Crystal  Symmetry  System  Method  Remark  Result  expt.
MgZn4Se5  I-4m2  -  r2SCAN+D4  -  static dielectric constant κ 8.8  -
WRu3Ge4  R3  -  r2SCAN+D3(BJ)  -  E_form -0.15 eV per atom  -
Ge4SF6  R3  -  HSE06+D3(BJ)  -  lowest optical-branch frequency at the BZ center (negative for an imaginary mode) 67.31 cm^-1  -
HfSi2  P6222  -  rMS-RPBEl  -  mean density of states in a window of roughly ±0.2 eV centred on EF 0.346 states/eV per atom  -
NaIn3  I4/mmm  -  PET-OMAD-S (machine-learned potential)  -  lowest optical-branch frequency at the BZ center (negative for an imaginary mode) 80.75 cm^-1  -
Sr2Hf3S8  C2/m  -  r²SCAN  -  calculated energy gap 2.04 eV  -
YSO  Cmce  -  GGA-PBEsol  -  static dielectric constant κ 14.9  -
Zn2Hf2SO5  P1  -  HSE  -  cell volume per atom 12.9 A^3/atom  -
ScTlGeF6  P312  -  r²SCAN  -  direction-averaged hole mass mh (harmonic mean) 2.639 m_e  -
1T-HfS2  -  -  rev-vdW-DF2  doubtful: two programs disagree under rev-vdW-DF2  cell volume per atom 22.3 A^3/atom  -
ordered AgGaSe0.5S0.5Te  C2  biaxial ε∥ = +1%, (001) plane  r²SCAN  -  cell volume per atom 26.8 A^3/atom  -
Cs2Rb2BeP2  R-3m  -  r²SCAN  -  lattice parameter a 5.891 Å; lattice parameter c 27.03 Å; D_calc 3.113 g/cm³; mean nearest-neighbor separation 2.903 Å; average distance between each P atom and its closest neighbour 1.989 Å  -
LaAu2GeSi  I4mm  -  HSE  without LO-TO splitting  top zone-centre optical mode 359 cm^-1  -
Ga2GeS  R-3m  -  LDA  without LO-TO splitting  top zone-centre optical mode 175 cm^-1  -
NaNO2  Imm2  -  HSE  -  calculated minimum vertical band gap 4.696 eV  optical gap = 3.14 eV (293.15 K, optical absorption edge)
MgZn4S3Te2  R3m  -  r²SCAN  -  E_form -0.81 eV per atom  -